DFT results

brownmillerite Sr2In2O5 by HSE06 → calculated band-gap energy 2.36 eV
CuCo2S4 (space group Fd-3m) by r2SCAN+rVV10 → net magnetization 0.00 μ_B/atom
AgMg2AlSe4 (space group I-42m) by DD-r2SCANH with spin-orbit coupling → E_g^dir − E_g (DD-r2SCANH) 0.00 eV
D03 triiron aluminide by r2SCAN+DMFT at 600 K with a fixed double counting, paramagnetic → energy gap from paramagnetic DMFT 0.0 eV, maximum instantaneous local moment along a single axis (DMFT) 2.55 μB, local magnetic moment at long times in dynamical mean-field theory 2.21 μB [measured: band gap = 0 eV (metallic, no gap)]
MgBe2N2 (space group P-3m1) by the RPA on the volume (on r2SCAN's orbitals) → equilibrium volume V_0 within the random phase approximation (RPA) 7.58 Å³ per atom [measured: volume = 7.70 Å³/atom (diffraction)]
Li2BeGeSe4 (space group I-4) by r2SCAN → net magnetization 0.00 μ_B/atom
double perovskite Cs2AgInF6 (space group Fm-3m) by r2SCAN+rVV10 → bulk modulus K 53 GPa
Ruddlesden–Popper K2SrTa2O7, partner: Pd(001), face: (0 0 1) by r2SCAN → work of adhesion W_ad on Pd(001) (r2SCAN) 0.18 J/m^2, wetting ratio W_ad/2γ with Pd(001) (r²SCAN) 0.05, r2SCAN interface energy with Pd(001) 1.80 J/m^2
CrB-type ScSi (space group Cmcm) by r2SCAN → bulk modulus K 107 GPa
LiV3O3F7 (space group P1) by r2SCAN+U (remark: the magnetic order is undecided) → maximum local magnetic moment 0.82 μB, magnetic polarization J 0.00 T, energetic preference for ferromagnetism over the lowest-lying alternative ordering -2.9 meV per magnetic atom
Ti2Nb3B6 (space group Cmmm) by r2SCAN → density 6.34 g/cm³, energy above the lowest-energy combination of other phases 18 meV atom⁻¹, cohesive energy of the solid 6.88 eV atom⁻¹, Fermi-level density of states 0.20 per eV per atom
AgAlS2 (space group P3m1) by r2SCAN → bulk modulus K 84 GPa